We ran DFT (PBEsol) on zinc-blende CdS and found that its orientation-averaged phonon thermal conductivity at 300 K is 16.01 W m-1 K-1 and its mean κ_lat of the monoisotopic crystal at T = 300 K is 16.93 W m-1 K-1. When CdS (P63mc) is measured, the thermal conductivity is 20 W/(m K) (283 K, handbook value).

When L12 Mn3Ge [Pm-3m, cubic] (+2.4% uniaxial deformation along [001], cell otherwise fixed) is calculated with r2SCAN meta-GGA, the mean distance to the closest neighbouring atom is 2.675 angstrom, the shortest Mn–neighbor distance in the first coordination shell is 2.675 angstrom and the d_max from Mn to its first coordination shell is 2.707 angstrom.